Simulation summary

compound, symmetry, case, lab value, theory, remark, result
LiTiPtGa, F-43m, on the lattice of LiZrPtGa, -, HSE12s, -, calculated smallest valence-to-conduction band gap at the same k-point 1.914 eV; directional harmonic mean hole mass ⟨1/m_h*⟩⁻¹ 0.825 m_0; median photon energy hν for optical transitions 2.968 eV
high-pressure orthorhombic FeP₄, -, -, "FeP4 (monoclinic, P21/c): band gap 0.32 eV (300 K, thermal gap, twice the resistivity activation energy, resistivity vs temperature)", HSE, -, calculated smallest valence-to-conduction band gap at the same k-point 2.156 eV; directional harmonic mean hole mass ⟨1/m_h*⟩⁻¹ 0.605 m_0
La₂GeBr₂, P-3m1, strained +1.12% in shear between [1-100] and [11-20], -, HSE06+D3, -, calculated smallest valence-to-conduction band gap at the same k-point 0.818 eV; directional harmonic mean hole mass ⟨1/m_h*⟩⁻¹ 0.802 m_0; strain energy E_s 0.325 meV atom⁻¹; τ 0.271 GPa
α-TeO₂, P4₁2₁2, "under uniaxial strain of +2% in the [001] direction, other dimensions fixed", "unstrained TeO2 (alpha-TeO2 (paratellurite), P41212): smallest direct gap 3.79 eV (powder, diffuse reflectance spectroscopy)", r²SCAN, -, calculated smallest valence-to-conduction band gap at the same k-point 3.472 eV
C₁₄H₂₄Pb₂, C2/m, -, -, HSE06+D3, -, calculated smallest valence-to-conduction band gap at the same k-point 5.521 eV
CO₂, P4₂/mnm, at 2 GPa, -, HSE, -, calculated smallest valence-to-conduction band gap at the same k-point 9.233 eV
C₂₂H₂F₁₀O₂Se₃, P-1, -, -, HSE06+D3(BJ), doubtful: the cell isn't fully relaxed, calculated smallest valence-to-conduction band gap at the same k-point 2.491 eV; G_H 2.44 GPa; VRH-averaged elastic modulus E 6.65 GPa; polycrystalline Poisson's ratio ν (Hill average) 0.366; directional harmonic mean hole mass ⟨1/m_h*⟩⁻¹ 7.490 m_0
Ga3AlN3P, R3m, -1.5% biaxial strain in the (0001) plane, -, HSE, -, calculated smallest valence-to-conduction band gap at the same k-point 0.848 eV; strain energy E_s 7.061 meV atom⁻¹; average in-plane stress (σ_xx + σ_yy)/2 (tensile > 0) -5.715 GPa
C2Cl16Si6, P-1, at 4.5 GPa, -, MS-PBEl, -, calculated smallest valence-to-conduction band gap at the same k-point 4.938 eV
Ge₄S₃Te, Amm2, -, -, HSE, -, calculated smallest valence-to-conduction band gap at the same k-point 0.565 eV
Cs₃AsO₄, Imm2, -, -, mBJ, -, calculated smallest valence-to-conduction band gap at the same k-point 5.688 eV
Pb2HfTiO6, Fm-3m, -, -, HISS, -, calculated smallest valence-to-conduction band gap at the same k-point 4.158 eV; directional harmonic mean hole mass ⟨1/m_h*⟩⁻¹ 0.452 m_0